Formula, Space group, Case, Theory, Remark, Total magnetic moment per atom [μB/atom], experimental value
Ni2AuAg, Pmm2, uniaxially strained by -2% along [100], DFT (PBEsol), -, 0.15, -
CoCu, R-3m, -, DFT-LDA, -, 0.73, -
Lu2Ni12AsP6, Pm, -, DFT (PBE), -, 0.00, -
L10 CoPd, -, "under biaxial strain of +2% in the (001) plane, other dimensions fixed", DFT (PBEsol), -, 1.14, "unstrained CoPd (Fm-3m): saturation moment per atom 1.16 μB (extrapolated to 0 K and infinite field, magnetic induction)"
VBN2, P-6m2, -, rVV10, not the ground state, 0.40, -
Fe2Co3Ni3, P-4m2, -, revPBE, -, 1.51, -
NaCrO2, C2/m, -, revPBE, -, 0.00, -
Ca2VOF6, Cc, -, PBE+U, -, 0.10, -
LaOs3Pb2, P6/mmm, -, r2SCAN meta-GGA, doubtful, 0.35, -
LiBiCr4O8, I-4m2, uniaxially strained by +3.6% along [100], DFT (PBEsol), -, 0.00, -
VAlO3, R-3, "under biaxial strain of -4.5% in the (0001) plane, other dimensions fixed", optB86b-vdW, -, 0.20, -
TiVO4, Cmmm, +2% (001) biaxial strain, DFT (PBE), -, 0.17, -
RhCo, Cmmm, -, DFT-LDA, -, 0.98, -
W2CrS6O3, Cmmm, -, r2SCAN meta-GGA, -, 0.21, -
CaCr2SnO6, C2, -, PBE+U, -, 0.60, -
ZrV6Sb6, P6/mmm, -, DFT (PBE), -, 0.00, -
FeCo2CSn, P4/mmm, +0.75% (001) biaxial strain, WC, -, 0.38, -
TiCrO2Br2, Pmm2, on the lattice of TiCrO2Cl2, vdW-DF-cx+U, -, 0.67, -
Gd6Ag23Ge, Fm-3m, -, PBE+U, -, 1.50, -
Sr2GaMnO5F, Pmmm, -, HSE06 hybrid DFT, not the ground state, 0.30, -
V7HgO12, C2/m, -, PBE+U, -, 0.05, -
cubic EuTiO3, -, -, HSE06 hybrid DFT, -, 1.40, "EuTiO3 (perovskite, slightly tetragonal at low temperature, I4/mcm): saturation moment per atom 1.346 μB (powder, SQUID magnetometry)"
NaCr4O8, P1, -, PBE+U, -, 0.69, -
spinel Co2SiO4, -, uniaxially strained by -2% along [001], DFT (PBE), -, 0.86, -
MoVS4, P-6m2, +3% (0001) biaxial strain, LAK, -, 0.17, -
TiMn2, P63/mmc, +1.2% biaxial strain in the (0001) plane, DFT (PBEsol), -, 0.17, -
Sr3NbRu2O9, Cmmm, "under biaxial strain of +2% in the (001) plane, other dimensions fixed", revPBE, -, 0.19, -
VReTe4, P-6m2, external pressure of 3 GPa, rVV10, -, 0.15, -
VSi4C5, Imm2, -, r2SCAN meta-GGA, -, 0.10, -
Ba2NiVO6, P4/mmm, -, r2SCAN meta-GGA, -, 0.16, -
ErNi4Ag, F-43m, -, r2SCAN meta-GGA, doubtful, 0.74, -
MnFeCo3Ni3, R-3m, "under biaxial strain of +1.6% in the (0001) plane, other dimensions fixed", DFT (PBEsol), -, 1.47, -